We ran DFT-HSE06 on zinc-blende AlN (-1% axial strain in the [110] direction) and found that its volume is 10.3 Å³ per atom. Experiment gives unstrained AlN (P63mc) a volume of 10.43 Å³/atom (diffraction).